1. (010) Zr2Ti2NbN5 surface in Immm, 6.6 Å film: DFT-PBEsol average distance from each atom to its closest neighbor 2.113 Å, distance between the top and bottom atomic planes of the slab 4.586 Å, min. internuclear distance 1.970 Å
2. chalcopyrite CdGeAs2 in I-42d: SevenNet-0 (machine-learned potential) Hill-averaged shear modulus G_H 12.13 GPa, polycrystalline Young's modulus (Hill) 33.59 GPa, elastic constant C11 60.93 GPa, elastic constant C12 44.86 GPa, elastic constant C13 42.06 GPa, elastic constant C33 59.07 GPa; vs expt.: shear modulus 28 GPa, Young's modulus 76 GPa, C11 94.5 GPa (chalcopyrite, single crystal, 290 K, ultrasonic wave velocity), C12 59.6 GPa (chalcopyrite, single crystal, 290 K, ultrasonic wave velocity), C13 59.7 GPa (chalcopyrite, single crystal, 290 K, ultrasonic wave velocity), C33 83.4 GPa (chalcopyrite, single crystal, 290 K, ultrasonic wave velocity)
3. (010) indium(II) selenide surface in Pnnm, 11.1 Å film: DFT-PBEsol electron work function 4.24 eV; vs expt.: InSe (R3m): work function 4.5 eV ((001) face, XPS secondary-electron cutoff)
4. orthorhombic tridymite (SiO2) in C2221, (110) surface, 4.4 Å film: r2SCAN+D3(BJ) ionization energy 8.79 eV; vs expt.: SiO2 (amorphous): ionisation energy 9.4 eV
5. (11-20) InAlPAs surface in R3m, 4.1 Å film: RPBE+D3 calculated energy gap 2.01 eV
6. (0001) C40 HfSn2 surface, 10.3 Å film: DFT-PBE γ_surf 1.16 J m⁻²
7. MoWTe4 in P-6m2, neutral vacancy on the tellurium sublattice (V_{Te}) (next to 3 W), 24-atom cell, from the pure elements: DFT-PBE (remark: doubtful: it includes the strain energy of another functional's geometry) energy of formation 2.57 eV
8. rock-salt PbSe in Fm-3m, (001) surface, 15.2 Å film: DFT-PBE (remark: doubtful: it includes the strain energy of another functional's geometry) γ_surf 0.24 J m⁻²